Calculated properties

## Ag₄Ru (space group R3̄m), fixed RuPt₄ cell
HSE06 results
calculated electronic band gap: 0.0 eV

## PtZrHfS₆ (space group P3m1)
rVV10 results
volume per atom: 22 Å^3/atom

## InFe₂Ti (space group Fm3̄m)
PBEsol results
electronic density of states near the Fermi level (within about 0.4 eV): 0.945 states/eV per atom
spin polarisation in the vicinity of the Fermi level: -55.05 %
highest spin moment of any atom: 0.655 μB

## ScCo3C (space group Pm-3m), on the lattice of ScRh3C
r²SCAN results
average nearest-neighbor distance: 2.206 Å
mean distance between the cobalt site and the 2 closest atoms: 2.037 Å

## MnPtO3 (space group R-3)
B3PW91 results
calculated electronic band gap: 3.1 eV

## Al₆NbTi (space group P4/mmm)
WC results
electronic density of states near the Fermi level (within about 0.2 eV): 0.295 states/eV per atom

## Ga5N4P (space group R3m)
PBEsol results
volume per atom: 13 Å^3/atom

## β-WB (space group Cmcm), -2.4% uniaxial strain along [010]
PET-OMat-S (machine-learned potential) results
remark: without LO-TO splitting
top zone-centre optical mode: 575 cm^-1

## RbCdP (space group P63/mmc)
B3LYP results
calculated electronic band gap: 1.2 eV

## ordered ZnS₀.₂₅Se₀.₇₅ (space group Cm)
MACE-MPA-0 (machine-learned potential) results
volume per atom: 23 Å^3/atom

## hafnon (hafnium(IV) silicate)
PET-OMat-S+D3(BJ) (machine-learned potential) results
isotropic average of the lattice thermal conductivity tensor at 300 K: 18.35 W/mK
κ_lat ⊥ c at 300 K: 17.35 W/mK
κ_L along the c axis at 300 K: 20.35 W/mK
direction-averaged lattice contribution to the thermal conductivity at 300 K with every element isotopically pure: 18.48 W/mK
measured: thermal conductivity 13.3 W/(m K) (polycrystal, 97.6% dense, 303 K, laser flash and hot disk)

## BaSrTiSeS3 (space group P21)
PBEsol results
calculated electronic band gap: 1.9 eV

## MoTa₂V₃C₆ (space group P4mm)
AM05 results
remark: doubtful: it includes the strain energy of another functional's geometry
E_form: -0.4 eV atom⁻¹

## BiAg₃Se₄ (space group I4̄2m)
PBEsol results
C33: 60.26 GPa
C44: 14.61 GPa
ν_H: 0.417
aggregate compressional wave velocity V_P: 3.235 km s⁻¹
polycrystalline shear wave velocity: 1.218 km s⁻¹
θ_D from elastic constants: 136.7 K

## NbLu₂PO₈ (space group P4̄2m)
LDA results
remark: doubtful
reciprocal of the direction-averaged inverse hole effective mass: 2.373 mₑ

## ScMg₆Ca (space group P6̄m2), fixed CaMg₆Y cell
PBEsol results
resistivity ρ at 300 K: 21 μΩ cm

## TiSi₄C₅ (space group I4̄), +3.6% biaxial strain parallel to (001)
GFN1-xTB (tight binding) results
volume per atom: 12 Å^3/atom

## HfPtCuIn (space group F-43m)
r²SCAN results
ρ: 13.51 g/cm3
average nearest-neighbor distance: 2.804 Å
lattice parameter along the a axis: 6.475 Å
mean distance between the platinum site and the 8 closest atoms: 2.804 Å

## ordered In₀.₅GaAl₁.₅As₂Bi (space group Cm)
MACE-MPA-0 (machine-learned potential) results
θ_D from elastic constants: 220.8 K

## ordered Rb₀.₅K₀.₅LiSe (space group P4mm)
DD-RSH-CAM results
calculated min. direct gap: 4.415 eV

## Ni₃YSi₂ (space group Cmmm)
PBEsol results
electronic density of states near the Fermi level (within about 0.2 eV): 0.597 states/eV per atom
Hill-averaged shear modulus G_H: 88.04 GPa
E_Hill: 225.0 GPa
direction-averaged ω_p: 4.851 eV
ρ_0λ averaged over transport directions: 9.905 10⁻¹⁶ Ω m²
ν_H: 0.278

## 10H-carborundum (space group P3m1), under an applied pressure of 16 GPa
r²SCAN results
lattice parameter along the a axis: 3.015 Å
lattice parameter c: 24.66 Å
ρ: 3.429 g/cm3
average nearest-neighbor distance: 1.846 Å
shortest Si–X distance (X in the first shell): 1.845 Å
distance from Si to its farthest first-shell neighbor: 1.854 Å
measured: SiC (10H, P3m1) at ambient pressure: a = 3.08, c = 25.18 Å; SiC (α, P63mc) at ambient pressure: density 3.18 g/cm³ (single crystal, whisker)

## GaZn₂Eu₂Ca (space group I4mm)
PBEsol results
volume per atom: 24 Å^3/atom

## Sc₄CB (space group P2/m), fixed Sc₄CN cell
PBEsol results
electronic density of states near the Fermi level (within about 0.2 eV): 1.039 states/eV per atom
direction-averaged ω_p: 2.908 eV
ρ_0λ averaged over transport directions: 14.01 10⁻¹⁶ Ω m²